Computed values

| Crystal | Space group | System | Functional | ΔH_f [eV per atom] | experimental value |
|---|---|---|---|---|---|
| Nb2Ru | P-3m1 | - | DFT (r2SCAN) | -0.13 | - |
| ilmenite-type magnesium metagermanate | R-3 | - | DFT (r2SCAN) | -2.34 | MgGeO3 (phase not stated): formation enthalpy -1208.3 kJ/mol (298 K) |
| gallium(III) telluride | P42/mnm | - | r2SCAN+rVV10 | -0.35 | Ga2Te3 (α, F-43m): formation enthalpy -239 kJ/mol |
| barium tellurite | P21/m | - | DFT (r2SCAN) | -2.10 | - |
| Tl2Sc4O7 | C2/m | - | r2SCAN+rVV10 | -3.09 | - |
| RhIr | P-6m2 | non-spin-polarized | DFT (r2SCAN) | 0.04 | - |
| Rh3In5GaTe | Fmm2 | - | DFT (r2SCAN) | -0.42 | - |
| α-molybdenum trioxide | Pnma | non-spin-polarized | r2SCAN+rVV10 | -2.07 | MoO3 (MoO3 type, Pnma): formation enthalpy -745.6 kJ/mol (298 K) |
| ScHfCuAl3 | R-3m | - | DFT (r2SCAN) | -0.51 | - |
| geikielite (magnesium titanate) | - | - | r2SCAN+U | -3.25 | formation enthalpy -1572 kJ/mol, or -3.258 eV/atom (powder, 298 K, quoted from thermochemical tables) |
| HgMnTeO6 | P-31c | - | DFT (r2SCAN) | -1.26 | - |
| Re7CN2 | P63/mmc | - | DFT (r2SCAN) | -0.07 | - |